First-principles data

GW (G0W0 from PBE) run on Y2ScAlO6 in P-6m2, at 6 GPa finished: computed VBM–CBM gap = 5.52 eV
PBEsol+D3 run on delafossite copper indium oxide in #166, (11-20)-plane biaxial strain: +1.6%, cell clamped out of plane finished: lowest optical phonon frequency at Γ (imaginary shown as negative) = 115.5 cm^-1
GW (G0W0 from LDA) run on ordered MoSe0.5Te1.5 in #156 (remark: doubtful) finished: computed VBM–CBM gap = 0.90 eV
PBE run on gallium antimonide finished: density = 5.291 g/cm³, nearest-neighbor distance averaged over all atoms = 2.692 angstrom, cell length a = 6.218 angstrom, mean distance between the gallium site and the 4 closest atoms = 2.692 angstrom [experimental value: density = 5.61 g/cm³ (cubic), a = 6.095 Å (zincblende, 77 K)]
PBE run on Al3P2As in #156, uniaxial strain ε = -3.6% along [0001] (remark: without LO-TO splitting) finished: highest phonon wavenumber at q = 0 (without LO–TO splitting) = 445 cm^-1
PBEsol run on Fe2CoNi in #123 finished: Fermi velocity averaged over the Fermi surface = 3.099 10⁵ m/s, maximum spin magnetic moment on a single atom = 2.513 μ_B
GW (G0W0 from PBE) run on rutile hafnium oxide in #136, (001)-plane biaxial strain: +1.6%, cell clamped out of plane finished: computed VBM–CBM gap = 5.63 eV [experimental value: unstrained HfO2 (phase not stated): band gap = 6.07 eV]
MACE-MPA-0 (machine-learned potential) run on ordered Zr0.75Ti0.25Se2 in #215 finished: lowest optical phonon frequency at Γ (imaginary shown as negative) = 47.96 cm^-1
GFN1-xTB (tight binding) run on β-gallium oxide in #12, -1.5% (010) biaxial strain finished: V/N = 11.0 Å3/atom [experimental value: unstrained Ga2O3 (C2/m): volume = 10.44 Å³/atom (273 K, diffraction)]
HSE06@PBE run on Na3SbSeS3 in #160, -1.5% (0001) biaxial strain finished: computed VBM–CBM gap = 2.80 eV
LDA run on ordered Cd0.5Zn0.5S0.75Te0.25 in #156 finished: V/N = 22.9 Å3/atom
LDA run on Zn2GaSi in #225 (remark: doubtful: the k-mesh, or the interpolation on it, may be too coarse) finished: average DOS within approximately ±0.2 eV of the Fermi level = 0.415 states/eV per atom, Fermi velocity averaged over the Fermi surface = 10.63 10⁵ m/s